B3BeCo3Ni [Pmc2_1] was studied in DFT-PBEsol, where its density equals 7.38 g/cm³ and its states at Fermi level equals 0.14 per eV per atom.

Within DFT-r2SCAN, GaOsSc2 [Fm-3m] is found to have a density of 8.39 g/cm³, an energy above competing phases of -20 meV/atom, a cohesive energy of 5.33 eV/atom and a states at Fermi level of 0.48 per eV per atom.

When AgCs2F4 (I4/mmm) is measured, the volume is 21.27 Å³/atom (diffraction). Within DFT-PBE, AgCs2F4 [Cmce] is found to have a volume of 22.7 Å³ per atom.

Experiment gives Mg3As2 (cubic, Ia-3) a band gap of 2.6 eV. Within DFT-HSE06, trigonal trimagnesium diarsenide is found to have a calculated band gap of 1.52 eV.

Within DFT-r2SCAN, AuBiNiSn [P3m1] is found to have a magnetic moment of 0.00 μB per atom.

Ba3FeO5 [Fmmm] was studied in r2SCAN+U (remark: the magnetic order is undecided), where its magnetic moment equals 0.44 μB per atom.

AlGeRe [I4mm] was studied in DFT-r2SCAN, where its shear modulus equals 164.5 GPa and its Young's modulus equals 390 GPa.

Na2O6TeTh [P4_2] was studied in DFT-HSE06, where its calculated least direct gap equals 4.92 eV.